{"compound": "W2S3Se", "space_group": "P3m1", "method": "PBE+D3(BJ)", "lattice parameter along the a axis [Å]": 6.368, "c [Å]": 12.30}
{"compound": "zinc-blende GaP", "space_group": "F-43m", "system": "(110) surface, 7.8 Å film", "method": "MS2", "E_vac − E_CBM [eV]": 4.13, "measured": "electron affinity = 3.45 eV (single crystal, (110) face, cleaved surface, approximate preliminary value, photoemission)"}
{"compound": "InYN2", "space_group": "I4_1/amd, tetragonal", "system": "(001) face, 4.6 Å film", "method": "HSE06", "remark": "doubtful: the step to a band edge, which was taken from another method's bands, may not hold here", "calculated direct band gap [eV]": 0.572}
{"compound": "ZnLaSbO", "space_group": "P4/nmm, tetragonal", "system": "neutral Zn vacancy defect (Vac_{Zn}), 32-atom cell", "method": "r²SCAN", "mean radial displacement of the defect's first coordination shell (positive outward) [Å]": -0.109, "largest displacement magnitude among host-lattice atoms [Å]": 0.148}
{"compound": "SnSi2N4", "space_group": "Pm, monoclinic", "method": "PBEsol", "static dielectric constant": 11.1}
{"compound": "PbSiC2", "space_group": "P3m1, trigonal", "system": "neutral Si vacancy defect (Vac_{Si}) (site 2 of 3), 36-atom cell, from the pure elements", "method": "PBEsol", "energy of formation [eV]": 6.25}
{"compound": "Al5P2As3", "space_group": "R3m, rhombohedral", "method": "HSE03", "calculated widest gap in the density of states around E_F [eV]": 1.876, "calculated electronic gap between occupied and empty levels [eV]": 1.876}
{"compound": "Sn2GeSi", "space_group": "P3m1, trigonal", "system": "(11-20) face, 6.4 Å film, hydrogen-capped", "method": "PBE", "calculated direct band gap [eV]": 1.685}
{"compound": "NbTaC", "space_group": "C2/m, monoclinic", "system": "neutral Ta on the Nb site (Ta_{Nb}), under +1.5% of biaxial strain in the (11-20) plane, 24-atom cell, from the pure elements", "method": "r2SCAN+D3(BJ)+SOC", "remark": "doubtful: it includes the strain energy of another functional's geometry", "energy of formation [eV]": -0.16}
{"compound": "Hf3Ge3N8", "space_group": "R3", "system": "C substituting for N (next to 3 Ge), 1 in 16", "method": "PBE", "substitution energy E_sub [eV]": 1.82}
{"compound": "CuCdF4", "space_group": "I4/mcm, tetragonal", "system": "Ag atom occupying a Cu lattice site (Ag_{Cu}), 1 in 4", "method": "PBE", "net magnetic moment of the simulation cell (spin only) [μB]": 2, "largest on-site spin moment [μB]": 0.710}
{"compound": "TiReSi", "space_group": "P-62m", "system": "(10-10) surface, 13.8 Å film", "method": "PBE", "surface energy γ [J/m²]": 2.75}
{"compound": "GeBi2Te4", "space_group": "R-3m, rhombohedral", "system": "two-dimensional crystal, 1 layer", "method": "r2SCAN+rVV10", "E_vac − E_CBM [eV]": 4.14}
{"compound": "Ta3C2N", "space_group": "R32, rhombohedral", "method": "MACE-MPA-0 (machine-learned potential)", "bulk modulus B [GPa]": 313}
{"compound": "GeSi3O8", "space_group": "Cmmm, orthorhombic", "method": "PBEsol+D3(BJ)", "calculated widest gap in the density of states around E_F [eV]": 3.509, "calculated electronic gap between occupied and empty levels [eV]": 3.509}
{"compound": "AsP", "space_group": "C2", "system": "sheet, 1 layer", "method": "PBE+D3(BJ)", "calculated direct band gap [eV]": 0.744, "measured": "bulk P0.5As0.5 (alloy, Cmce): band gap = 0.26 eV (absorption edge from polarised infrared reflection)"}